Calculated properties

mBEEF predicts that KCrS₂ (No. 164) has a largest single-site spin moment (m_max) of 3.128 μB. In the lab, KCrS2 (R-3m) shows an ordered moment of 3.04 μB (for Cr, by neutron scattering).
HSE06 hybrid DFT predicts that a (110)-cut slab of Cs₂Rh₂NiS₄ (about 8 Å thick (on the ordered crystal's own axes), with Te for the outermost S) has a largest single-site spin moment (m_max) of 0.670 μB.
r2SCAN meta-GGA gives In substituting for Sn in Ba3HfSn2O9 (P-3m1) (1 in 6) a largest single-site spin moment (m_max) of 0.064 μB.
WC gives Rb₂CrH₅ (No. 123) (remark: not the ground state) a largest single-site spin moment (m_max) of 2.698 μB.
DFT (PBEsol) gives CrAuF6 (R-3) (remark: doubtful: the cell isn't fully relaxed) a largest single-site spin moment (m_max) of 1.543 μB.
r2SCAN meta-GGA predicts that Cs2RuCl6 (Fm-3m) has a largest single-site spin moment (m_max) of 1.418 μB.
HSE06 hybrid DFT gives Cd₄FeOSe₄ (No. 82) a largest single-site spin moment (m_max) of 3.529 μB.
r2SCAN+rVV10 gives the (010) surface of NiWO4 (P2/c) (16.9 Å film) (remark: not the ground state) a largest single-site spin moment (m_max) of 1.689 μB.
DFT-LDA gives Sc₇NiI₁₂ (No. 148) a largest single-site spin moment (m_max) of 0.000 μB.
r2SCAN meta-GGA gives V(In)⁰ (site 5 of 5) in ScIn₅N₆ (No. 156) (36-atom cell) (remark: doubtful) a largest single-site spin moment (m_max) of 0.559 μB.
SCAN+rVV10 gives NaCrSe₂ (No. 164) a largest single-site spin moment (m_max) of 3.096 μB. In experiments on NaCrSe2 (R-3m), the ordered moment is 2.3 μB (for Cr, neutron diffraction).
r2SCAN+rVV10 predicts that Mn substituting for V in alpha-V2O5 (Pmmn) (1 in 8) (remark: doubtful: the result may have an error that comes from the set-up or the analysis) has a largest single-site spin moment (m_max) of 1.613 μB.
AK13 gives Cd₂Mn₃O₈ (No. 12) (remark: not the ground state) a largest single-site spin moment (m_max) of 3.011 μB.
rev-vdW-DF2 gives a sheet of InSnCrF6 (P3) (2 layers) a largest single-site spin moment (m_max) of 2.815 μB.
LDA+U predicts that tetragonal KMnF₃ (No. 140) has a largest single-site spin moment (m_max) of 4.178 μB. Experimentally, KMnF3 (Pnma) has an ordered moment of 4.8 μB (for Mn, 10 K, neutron powder diffraction).
DFT (PBEsol) predicts that EuHBr (No. 129) has a largest single-site spin moment (m_max) of 6.721 μB.
r2SCAN+D3(BJ) predicts that a nanosheet of VSn₄Se₁₀ (No. 12) (2 layers) (remark: doubtful: the cells may differ in a second way, such as a distortion that only some of them made, so their differences needn't come from the stated change) has a largest single-site spin moment (m_max) of 1.314 μB.
WC gives Cs₄IrO₄ (No. 12) a largest single-site spin moment (m_max) of 1.117 μB.
r2SCAN meta-GGA predicts that As(S) (next to 2 Ac and 1 Y) in Cs₂AcYS₄ (No. 10) (1 in 16) (remark: doubtful) has a largest single-site spin moment (m_max) of 0.565 μB.
DFT (PBEsol) gives Ca₂LaRuO₆ (No. 148) a largest single-site spin moment (m_max) of 1.961 μB.
TASK gives Mn3PtS8 (R-3m) a largest single-site spin moment (m_max) of 3.574 μB.
r2SCAN+SOC predicts that a RbErO₂(112̄0) slab (No. 166) (3.4 Å film) has a largest single-site spin moment (m_max) of 2.849 μB.
optB88-vdW gives angelellite (Fe4As2O11) (P-1) (remark: not the ground state) a largest single-site spin moment (m_max) of 3.947 μB. As measured, it has an ordered moment of 3.34 μB (for Fe, neutron powder diffraction).
r2SCAN meta-GGA gives Tiᵢ⁰ in CaPbTi₂O₆ (No. 38) (40-atom cell) a largest single-site spin moment (m_max) of 0.751 μB.
DFT (PBEsol) predicts that double perovskite Sc₂MnNiO₆ (remark: not the ground state) has a largest single-site spin moment (m_max) of 2.574 μB.
SOGGA11 predicts that Sb substituting for Mn in CsMnAs (P4/nmm) (1 in 8) has a largest single-site spin moment (m_max) of 3.499 μB.
DFT (PBEsol) predicts that the (001) surface of NiBi2O6 (P42/mnm) (19.5 Å film) (remark: doubtful) has a largest single-site spin moment (m_max) of 0.793 μB.
r2SCAN+rVV10 gives TlMnAlF6 (P312) a largest single-site spin moment (m_max) of 4.443 μB.
r2SCAN meta-GGA predicts that Cd(W) (site 2 of 2) in monoclinic WO₃ (No. 14) (1 in 8) has a largest single-site spin moment (m_max) of 1.208 μB.
HSE06 hybrid DFT predicts that V(Ti)⁰ in TiSi₄C₅ (No. 44) (50-atom cell) (remark: doubtful: two programs disagree under PBEsol) has a largest single-site spin moment (m_max) of 0.480 μB.
DFT (PBEsol) predicts that a neutral O vacancy (site 2 of 2) in SrYCr2O8 (I-4m2) (36-atom cell) (remark: doubtful) has a largest single-site spin moment (m_max) of 1.555 μB.
DFT (PBEsol) gives a CoO(101̄0) slab (No. 186) (14.9 Å film) (remark: not the ground state; doubtful) a largest single-site spin moment (m_max) of 2.084 μB.